tetragonal Hf5Hg in P4/mmm
functional: TPSS
V/N: 22 Å^3/atom

rhombohedral MgZn4Se3Te2 in R3m, biaxial ε_∥ = -2%, (0001) plane
functional: r2SCAN+rVV10
V/N: 25 Å^3/atom

trigonal VNb3CN3 in P3m1
functional: DFT-LDA
V/N: 10 Å^3/atom

ZrNb4 in R-3m
functional: OFR2
V/N: 18 Å^3/atom

Ga3Al2AsSb4 in Imm2, -0.75% uniaxial strain along [010]
functional: PET-OMat-S (machine-learned potential)
V/N: 29 Å^3/atom

CsAgAlF6 in C2
functional: r²SCAN
V/N: 19 Å^3/atom
experiment: CsAgAlF6 (Pnma): volume 15.37 Å³/atom (diffraction)

orthorhombic CeNiGe3 in Fmm2
functional: r²SCAN
remark: doubtful
V/N: 18 Å^3/atom

beta-Ga2O3 in C2/m, +3% biaxial strain in the (010) plane
functional: GGA-PBEsol
V/N: 11 Å^3/atom
experiment: unstrained Ga2O3 (C2/m): volume 10.44 Å³/atom (273 K, diffraction)

tetragonal MgCd2HgTe4 in I-42m
functional: DFT-LDA
V/N: 33 Å^3/atom

tetragonal Hf5In in P4/mmm
functional: N12
V/N: 21 Å^3/atom

hexagonal MgRh5 in P-62m
functional: HSE03
V/N: 14 Å^3/atom

triclinic AgZnInTe2Se in P1
functional: HISS
V/N: 30 Å^3/atom